Compound & Space group & measured & Theory & Result \\
\hline
marcasite chromium diantimonide & - & a = 6.025, b = 6.871, c = 3.271 Å (powder, X-ray diffraction, on the paper's own axes) & rVV10 & cell length a 6.066 Å; b 6.967 Å; unit cell dimension c 3.374 Å \\
hexagonal Mn3Ge & P63/mmc & - & B3LYP & heat of formation -0.02 eV per atom \\